DFT results

SrSn3S4 in R-3m; DD-RSH-CAM; calculated energy gap: 0.5 eV
CsCu<sub>4</sub>P<sub>3</sub> in R-3m; r2SCAN+D3(BJ)-ATM; calculated energy gap: 0.0 eV
VPd<sub>2</sub>Ni in P4/mmm; PBEsol+DMFT; calculated energy gap: 0.0 eV
SrBi<sub>2</sub>O<sub>6</sub> in P-31m, under an applied pressure of 6 GPa; SCAN; calculated energy gap: 1.9 eV; vs observed: SrBi2O6 (P-31m) at ambient pressure: optical gap = 2.0 eV (diffuse reflectance)
CaZnO<sub>2</sub> in P-4m2; r2SCANh; calculated energy gap: 2.5 eV
Nb<sub>2</sub>Pt in I4/mcm, under an applied pressure of 6 GPa; HSE06 hybrid DFT; calculated energy gap: 0.0 eV; vs observed: Nb2Pt (P42/mnm) at ambient pressure: band gap = 0 eV (a metal, no gap)
Ta<sub>2</sub>NbC<sub>2</sub>N in Cm; r2SCAN meta-GGA; calculated energy gap: 0.0 eV
Zr<sub>6</sub>Ta<sub>3</sub>Ir<sub>2</sub>Rh in Cmmm, ε<sub>biax</sub> = +1.5% in the (100) plane; SG4; calculated energy gap: 0.0 eV
BaAg<sub>2</sub>P<sub>4</sub> in Fddd; MS1; calculated energy gap: 0.3 eV
Mo<sub>2</sub>ReSSe<sub>5</sub> in Cm; HSE06+D3(BJ); calculated energy gap: 0.0 eV
GaBN<sub>2</sub> in Pmc2<sub>1</sub>; HSE12; calculated energy gap: 5.4 eV
Li2Ag2TiSe4 in C222; r2SCAN+rVV10; calculated energy gap: 1.4 eV
MoPt2-type VPt<sub>2</sub>, ε<sub>biax</sub> = -1.5% in the (010) plane; PBEsol+DMFT; calculated energy gap: 0.0 eV
Mg<sub>4</sub>OTe<sub>3</sub> in R3m; HSE06 hybrid DFT; calculated energy gap: 1.6 eV
NaHClF in Pmn21; DFT-LDA; calculated energy gap: 4.8 eV
beta-TeO<sub>3</sub>; DD-RSH-CAM; calculated energy gap: 3.9 eV; vs observed: optical gap = 3.1 eV (at an unstated temperature, by diffuse reflectance)
Au<sub>2</sub>InAlS<sub>2</sub>Se<sub>2</sub> in C2; DFT-LDA; calculated energy gap: 1.3 eV
Ga<sub>2</sub>AlBN<sub>4</sub> in P-42m; SCAN+rVV10; calculated energy gap: 3.3 eV
AlScN<sub>2</sub> in C2/m, ε<sub>biax</sub> = +3% in the (100) plane; HSE06 hybrid DFT; calculated energy gap: 1.9 eV
CsRbBr<sub>2</sub> in P4/mmm; HSE06 hybrid DFT; calculated energy gap: 5.4 eV
BaCaRh2Ge2 in P4mm; WC; calculated energy gap: 0.0 eV
CuGeBi in P3m1; AM05; calculated energy gap: 0.0 eV
ThNF in R-3m; HSE06 hybrid DFT; calculated energy gap: 3.3 eV; vs observed: band gap = 3.0 eV (approximate experimental value)
YOBr in P4/nmm, on the lattice of LaOBr; DFT (PBEsol); calculated energy gap: 3.8 eV